Computed values

- RuNiGe2 (ruthenium nickel germanide) in #31, (100) surface, 9.4 Å thick layer: DFT-PBEsol workfunction 4.64 eV
- Hf2Zr2C3N in #166, neutral C-site vacancy (V_C) (next to 3 Hf and 3 Zr), pure-element reservoirs, 32-atom supercell: DFT-r2SCAN defect formation enthalpy ΔHf 2.40 eV
- HfZrS3O in #38: WC electronic density of states near the Fermi level (within about 0.4 eV) 0.074 states/eV per atom
- CrFe4 intermetallic in #12: DFT-PBEsol minimum interatomic distance 2.413 Å
- 3R-moly disulfide in #160, 2D form, 2-layer-thick film: HSE06@PBE calculated E_gap 1.76 eV
- YRu2Si2 in I4/mmm, Hf substituting for Y, 1 in 5: LAK (remark: doubtful: it includes the strain energy of another functional's geometry) substitution energy 1.01 eV
- ordered Hf0.5Zr0.25Ti0.25O2 in #82, neutral interstitial H atom (H_i), pure-element reservoirs, 24-atom supercell: PET-OMat-S (machine-learned potential) defect formation enthalpy ΔHf 1.77 eV
- Ti4N4SO in #8: SevenNet-0 (machine-learned potential) polycrystalline shear modulus in the Voigt-Reuss-Hill approximation 19.40 GPa, Young's modulus E in the Hill approximation 50.49 GPa, maximum zone-centre phonon frequency ω_max of the modelled cell 747.5 cm-1, polycrystalline Poisson's ratio ν (Hill average) 0.301, polycrystalline P-wave velocity 4.890 km s⁻¹, polycrystalline transverse sound velocity 2.608 km s⁻¹
- Ta2Nb2CN3 in #156: PET-OMat-S (machine-learned potential) lowest ω_opt(Γ) (< 0 if imaginary) 92.18 cm-1
- BiSbSe3 in #160, 2D form, 1L: rev-vdW-DF2 ionization energy 5.85 eV
- InAl2Sb2As in #156, neutral Sb-site vacancy (V_Sb) (next to 3 Al and 1 In), supercell size: 24 atoms: DFT-PBEsol mean outward displacement of first-shell atoms from the defect site -0.200 Å, greatest distance moved by any host atom 0.845 Å
- SnGeS4 in P2/m, sheet, 1 layer: LDA (VWN) calculated E_gap 0.83 eV
- Ni2Cu2Al3 intermetallic in #12, (001) surface, 17.6 Å thick layer: DFT-PBE electronic density of states near the Fermi level (within about 0.2 eV) 0.394 states/eV per atom
- β-gallium sesquioxide, (100) surface, 18.2 Å thick layer: DFT-PBEsol conduction band minimum below the vacuum level 5.17 eV [lab value: electron affinity 4 eV (single crystal, (100) face, photoemission spectroscopy)]
- ordered GaSe0.5S0.5 in #186, 2D form, 3-layer-thick film: HSE06@PBE (remark: doubtful) ionization energy 5.58 eV
- Mg3La3Tl2Ga intermetallic in #174: LAK (remark: doubtful: it includes the strain energy of another functional's geometry) MgLaTl–MgLaGa mixing energy (P-62m endmembers as reference) -0.244 meV per atom
- RuCuAl4 in R-3m, Si substituting for Al (4-fold site), 1 in 16: SevenNet-0 (machine-learned potential) substitution energy 0.18 eV
- B2 ScAg in Pm-3m: revPBE calculated E_gap 0.00 eV
- bcc Fe in Im-3m, (110) surface, 11.9 Å film: RPBE total magnetic moment per atom 2.30 μB/atom
- BaCP2 in #166, (10-10) surface, 7.5 Å thick layer: DFT-PBEsol average distance from each atom to its closest neighbor 1.988 Å, film thickness measured between the outermost atomic centers 7.799 Å, minimum interatomic distance 1.627 Å
- NbNiSi (niobium nickel silicide) in #216, (110) surface, 6.0 Å thick layer: DFT-PBE average distance from each atom to its closest neighbor 2.397 Å, film thickness measured between the outermost atomic centers 4.135 Å, minimum interatomic distance 2.355 Å
- PbSeO3 in P21/m, sheet, 3 layers: rVV10 ionization energy 5.99 eV
- YSc2N3 in Immm, (010) surface, 7.0 Å film: DFT-PBE surface formation energy 1.07 J/m^2
- diantimony trisulfide in #166: PET-MAD-S 1.6+D3(BJ) (machine-learned potential) average volume per atom 24.0 Å³ per atom [lab value: Sb2S3 (Pnma): volume 24.38 Å³/atom (293 K, diffraction)]